NbPtS2Se2 [Cm] / BEEF-vdW / density of states within about 0.2 eV of the Fermi level: 0.575 states/eV per atom
BaLaFe2O5 [P4/mmm] / DFT (PBEsol) / volume: 12.7 Å³/atom
MgPb3Sn2S6 [P3m1], -0.5% biaxial strain in the (0001) plane / r2SCAN meta-GGA / volume: 24.3 Å³/atom
La6Bi3PTe2 [C2/m], lattice parameters set to La6Bi3PSe2 values / r2SCAN meta-GGA / mean distance to the nearest neighbour: 3.110 Å / mean distance from the Te site to its 6 nearest neighbours: 3.212 Å
SnPb7Se4Te4 [Pm], ε_biax = -2.4% in the (010) plane / r2SCAN+rVV10 / energy relative to the unstrained cell: 10.49 meV/atom / mean in-plane stress, positive in tension: -2.343 GPa
CdCr2VO6 [R3] / DFT (PBEsol) / volume: 10.2 Å³/atom
Hg7Cu [Cmmm] / r2SCAN meta-GGA (remark: without LO-TO splitting) / highest zone-center phonon: 120 cm-1
ordered CdS0.8Se0.2 [R3m], (0001) plane strained biaxially by +1%, remaining dimensions unchanged / PET-OMAD-S (machine-learned potential) / energy relative to the unstrained cell: 2.061 meV/atom / mean in-plane stress, positive in tension: 1.275 GPa
NiCo2Si2 [Pmma] / PET-OMat-S (machine-learned potential) / volume: 11.6 Å³/atom
PbZn4SSe4 [I-4m2] / r2SCAN meta-GGA / formation energy: -0.74 eV/atom
Ba2NiPtSe6 [P-3m1] / HSE06 hybrid DFT / theoretical band gap: 0.00 eV
GdSc2ZnN [P4/mmm], pressure: 2.5 GPa / HSE06 hybrid DFT / volume: 18.4 Å³/atom
TiCo5 [F-43m] / SevenNet-l3i5 (machine-learned potential) / formation energy: -0.13 eV/atom
ThSeF2 [Pmmn], lattice parameters set to ThSF2 values / SevenNet-l3i5 (machine-learned potential) / bulk modulus: 141 GPa
FeCo3 [P63/mmc] / r2SCAN meta-GGA / theoretical band gap: 0.00 eV
C10H6O2 [P-1] / rVV10 / electron effective mass: 1.98 m_e
LaCsSe2 [R-3m] / SCAN+rVV10 / volume: 35.9 Å³/atom
K4IrS4 [C2/m] / HSE06 hybrid DFT (remark: not the ground state) / volume: 29.3 Å³/atom
Pd5Zn3 [Cmmm], ε_biax = +1.5% in the (010) plane / DFT (PBEsol) / volume: 14.2 Å³/atom
Pt2Ga5 [R-3m] / PET-OMAD-S (machine-learned potential) / elastic constant C44: 22.32 GPa / Poisson's ratio (Hill average): 0.416 / longitudinal speed of sound in a polycrystal: 3.446 km/s / transverse speed of sound in a polycrystal: 1.310 km/s / elastic Debye temperature: 169.8 K
Sr2ZrIrO6 [C2/m], pressure: 2 GPa / DFT (PBEsol) / magnetic moment: 0.06 μB/atom
rock-salt aluminium nitride, uniaxial strain ∥ [001]: -0.75% / rVV10 / theoretical smallest direct gap: 5.161 eV [experimental value: AlN (F-43m): smallest direct gap 5.93 eV (film, spectroscopic ellipsometry)]
CaGeS2O8 [R-3m] / DFT (PBEsol) / formation energy: -1.72 eV/atom
MnReB8 [P2/m] / WC / density of states within about 0.2 eV of the Fermi level: 0.232 states/eV per atom / spin polarisation near the Fermi level: -12.80 % / largest spin moment on one atom: 0.567 μB